[r2SCAN meta-GGA] Ba2 Sr2 Tl1 (I4/mmm): formation enthalpy = -0.2 eV atom⁻¹
[r2SCAN meta-GGA] CsH2F3 (C2): magnetic moment per atom = 0.0 μ_B/atom
[r2SCAN meta-GGA] Na4MgCr3O12 (C2/c): formation enthalpy = -2.1 eV atom⁻¹
[r2SCAN meta-GGA] Al1 Ge3 Ir2 Y2 (Immm): formation enthalpy = -0.9 eV atom⁻¹
[r2SCAN meta-GGA] C1 N2 Sc4 Sn1 (P3m1): formation enthalpy = -1.4 eV atom⁻¹
[GW (G0W0 from r2SCAN)] B3 MgTe: calculated band gap E_g = 4.1 eV; vs observed: band gap = 3.5 eV (quoted in the Experimental column of Table 1)
[HSE06 hybrid DFT] O6 Si2 Ti1 (C2/c): calculated minimum direct band gap = 6.22 eV
[r2SCAN meta-GGA] Cs3LuF6 (Fm-3m): magnetic moment per atom = 0.0 μ_B/atom
[r2SCAN meta-GGA] Ni6SiTe2 (I4mm): formation enthalpy = -0.3 eV atom⁻¹
[vdW-DF-cx] Bi1 K1 (P4/mmm): total density of states (TDOS) at E_F = 0.378 per eV per atom
[r2SCAN+rVV10] Al1 As1 Se2 Zn2 (Imm2): formation enthalpy = -0.7 eV atom⁻¹
[r2SCAN+rVV10] Zr3TlN (Pm-3m): D_calc = 8.98 g cm⁻³, energy above the convex hull of competing phases = 120 meV/atom, energy of cohesion = 5.91 eV atom⁻¹, total density of states (TDOS) at E_F = 0.83 per eV per atom
[a calculation of effective masses (r2SCAN on HSE06+D3's structure, without spin-orbit coupling)] Cu1 Te2 Y1 (P6_3mc): effective hole mass m_h* along the direction of smallest mass = 0.28 m0, maximum eigenvalue of the hole effective-mass tensor = 0.71 m0, energy separation between the highest and second-highest valence bands at the VBM k-point = 0.02 eV, minimum CB to CB+1 separation ΔE_min around the CBM = 0.06 eV, closest approach in energy of the top valence band to the next lower band around the VBM = 0.00 eV, direction-averaged effective mass of electrons or holes, whichever is heavier (r2SCAN) = 0.55 m0
[r2SCAN+D4] Ag1 Al1 Hg2 Se4 (I-42m): cell volume per atom = 27 Å^3/atom
[r2SCAN meta-GGA] Tl2Pb2Ge2O7 (P-3m1): formation enthalpy = -1.4 eV atom⁻¹
[PBEsol, Reuss's bound at 300 K] Al1 O5 Pm1 Sr2 (P4mm): Reuss lower bound on the bulk modulus at room temperature from GGA-PBEsol = 123 GPa
[HSE06 hybrid DFT] Cu1 Mo1 O6 V1 (Cm): calculated band gap E_g = 1.2 eV
[DFT (PBEsol)] In3 Ni2 (P-3m1): calculated band gap E_g = 0.0 eV
[r2SCAN meta-GGA] Os3 Rh2 V1 (P-62m): formation enthalpy = -0.2 eV atom⁻¹
[r2SCAN meta-GGA] Au1 O1 Rb1 (I4/mmm): magnetic moment per atom = 0.0 μ_B/atom
[DFT (PBE)] Bi2 Pd2 Sr1 (P4/nmm), wavelength: 633, thickness: 10: C* value in CIELAB colour space = 5, solar absorption efficiency of a flat surface = 43 %, visible light transmittance of a 10 nm thick film = 44 %, bandwidth of hyperbolic dispersion = 0.00 eV
[r2SCAN meta-GGA] Ag1 Cl2 Na1 (P4/mmm): CBM effective mass = 0.33 m0
[DFT (PBE)] B2 Mo1 W1 (Amm2): formation enthalpy = -0.4 eV atom⁻¹
[r2SCAN meta-GGA] BiSbO3 (F-43m): high-frequency dielectric constant ε_∞ = 4.79
[HSE06 hybrid DFT] tetragonal CsAuBr3 perovskite: calculated minimum direct band gap = 0.79 eV; vs observed: band gap = 1.6 eV
[DFT (PBEsol)] Ba2Al2GeSi (Pmm2): ω_ln = 8.7 meV, clean-limit London penetration depth = 85 nm, intrinsic coherence length ξ_0 = 41 nm, superconducting gap variation over the Fermi surface = 25 %, λ⟨ω²⟩ = 174 meV²
[DFT (PBEsol)] Ga1 Nd1 Sb2 (C222_1): fully quasi-harmonic average linear thermal expansivity at room temperature using the PBEsol functional = 13.1 ×10⁻⁶ K⁻¹, fraction of the positive contribution to thermal expansion canceled by modes with negative Grüneisen parameters at room temperature (PBEsol) = 1 %
[r2SCAN meta-GGA] Ga5 H2 Si3 Sr5 (R3m): formation enthalpy = -0.6 eV atom⁻¹
[r2SCAN meta-GGA] As2 Cs2 Mo1 (R-3): cell volume per atom = 34 Å^3/atom
[HSE06 hybrid DFT] Al1 Si1 Tc1 (C2/m): calculated minimum direct band gap = 1.72 eV
[rev-vdW-DF2] Ag2 S4 W1 (I-42m): formation enthalpy = -0.3 eV atom⁻¹
[r2SCAN meta-GGA] Cu1 P2 (P2_1/c): κ_L along the highest-κ direction at room temperature (r2SCAN, BTE) = 3.33 W/m-K, thermal-conductivity-weighted median phonon mean free path at room temperature from r2SCAN BTE calculations = 57.3 nm, κ_L (avg., isotopically pure, 300 K, r2SCAN-BTE) = 2.91 W/m-K, four-phonon scattering rate of heat-carrying phonons normalized to their total rate at room temperature (Boltzmann equation, r2SCAN functional) = 21 %